Computed values

With DFT-r2SCAN, we obtain for α-ThSi2-type lanthanum digermanide (remark: metallic, and in good metals electrons carry most of the heat) an electronic contribution to the thermal conductivity (WF law, PBEsol, 300 K) of 20 W/m-K, a B/G ratio of 4.10, a longitudinal speed of sound of 3.76 km/s, a speed of sound (transverse waves) of 1.61 km/s, an average speed of sound of 1.82 km/s, a T$_{Debye}$ of 188 K and a minimum phonon thermal conductivity of 0.47 W/m-K. With DFT-r2SCAN, we obtain for CaYCuGa (F$\bar{4}$3m) (remark: metallic, and in good metals electrons carry most of the heat) an electronic contribution to the thermal conductivity (WF law, PBEsol, 300 K) of 17 W/m-K, a B/G ratio of 2.02, a longitudinal speed of sound of 4.46 km/s, a speed of sound (transverse waves) of 2.44 km/s, an average speed of sound of 2.72 km/s, a T$_{Debye}$ of 287 K and a minimum phonon thermal conductivity of 0.66 W/m-K. With DFT-r2SCAN, we obtain for ZrAgInSn (Pmmm) (remark: metallic, and in good metals electrons carry most of the heat) an electronic thermal conductivity κ$_e$ at 300 K estimated using the Wiedemann-Franz law of 47 W/m-K, a B/G ratio of 2.42, a longitudinal speed of sound of 4.15 km/s, a speed of sound (transverse waves) of 2.14 km/s, an average speed of sound of 2.40 km/s, a T$_{Debye}$ of 259 K and a minimum phonon thermal conductivity of 0.62 W/m-K. Calculations on Co$_7$Pt (Fm$\bar{3}$m) with DFT-r2SCAN (remark: metallic, and in good metals electrons carry most of the heat) yield an electronic contribution to the thermal conductivity (WF law, PBEsol, 300 K) of 180 W/m-K, a B/G ratio of 2.09, a longitudinal speed of sound of 5.60 km/s, a speed of sound (transverse waves) of 3.03 km/s, an average speed of sound of 3.38 km/s, a T$_{Debye}$ of 445 K and a minimum phonon thermal conductivity of 1.3 W/m-K. In the lab, YSn3 (Pm-3m) shows a Debye temperature of 210 K (calorimetric). With DFT-r2SCAN, we obtain for AuCu3-type YSn3 (Pm-3m) (remark: metallic, and in good metals electrons carry most of the heat) an electronic thermal conductivity κ$_e$ at 300 K estimated using the Wiedemann-Franz law of 27 W/m-K, a B/G ratio of 4.43, a longitudinal speed of sound of 3.39 km/s, a speed of sound (transverse waves) of 1.41 km/s, an average speed of sound of 1.60 km/s, a T$_{Debye}$ of 161 K and a minimum phonon thermal conductivity of 0.39 W/m-K. With DFT-r2SCAN, we obtain for Ca4MgAg (P4/mmm) (remark: metallic, and in good metals electrons carry most of the heat) an electronic thermal conductivity κ$_e$ at 300 K estimated using the Wiedemann-Franz law of 53 W/m-K, a B/G ratio of 1.97, a longitudinal speed of sound of 4.12 km/s, a speed of sound (transverse waves) of 2.27 km/s, an average speed of sound of 2.52 km/s, a T$_{Debye}$ of 234 K and a minimum phonon thermal conductivity of 0.47 W/m-K. With DFT-r2SCAN, we obtain for B2 RhGa (remark: metallic, and in good metals electrons carry most of the heat) an electronic thermal conductivity κ$_e$ at 300 K estimated using the Wiedemann-Franz law of 60 W/m-K, a B/G ratio of 2.73, a longitudinal speed of sound of 5.44 km/s, a speed of sound (transverse waves) of 2.70 km/s, an average speed of sound of 3.03 km/s, a T$_{Debye}$ of 378 K and a minimum phonon thermal conductivity of 1.1 W/m-K. With DFT-r2SCAN, we obtain for tetragonal germanium phosphide (remark: metallic, and in good metals electrons carry most of the heat) an electronic thermal conductivity κ$_e$ at 300 K estimated using the Wiedemann-Franz law of 110 W/m-K, a B/G ratio of 1.46, a longitudinal speed of sound of 5.83 km/s, a speed of sound (transverse waves) of 3.49 km/s, an average speed of sound of 3.86 km/s, a T$_{Debye}$ of 439 K and a minimum phonon thermal conductivity of 1.0 W/m-K.